monoclinic Si3CO8 [C2] was studied in DFT (PBEsol) (remark: without LO-TO splitting), where its highest-frequency Γ mode without LO–TO splitting equals 1175 1/cm.
rock-salt ScN [Fm-3m] was studied in r2SCAN+SOC (remark: without LO-TO splitting), where its highest-frequency Γ mode without LO–TO splitting equals 301 1/cm. Experiment gives ScN (Fm-3m) a highest zone-centre phonon of 340.7 cm⁻¹ (film, spectroscopic ellipsometry).
Within EAM (force field), Mg6AuAg [P4/mmm] (remark: without LO-TO splitting) is found to have a highest-frequency Γ mode without LO–TO splitting of 293 1/cm.
CdHgSTe [P3m1] (+2% biaxial strain in the (0001) plane) was studied in DFT (PBEsol) (remark: without LO-TO splitting), where its highest-frequency Γ mode without LO–TO splitting equals 253 1/cm.
trigonal HfNbCrN3 [P3m1] was studied in SevenNet-l3i5 (machine-learned potential) (remark: without LO-TO splitting), where its highest-frequency Γ mode without LO–TO splitting equals 589 1/cm.
Within optB88-vdW, cubic Na3As [Fm-3m] (-1% uniaxial strain along [110]) (remark: without LO-TO splitting) is found to have a highest-frequency Γ mode without LO–TO splitting of 187 1/cm.
Within PET-OMat-S (machine-learned potential), rhombohedral Cu2Mn3VO8 [R-3m] (remark: without LO-TO splitting) is found to have a highest-frequency Γ mode without LO–TO splitting of 558 1/cm.
Within optB88-vdW, Sn4S2SeTe [Pm] (remark: without LO-TO splitting) is found to have a highest-frequency Γ mode without LO–TO splitting of 246 1/cm.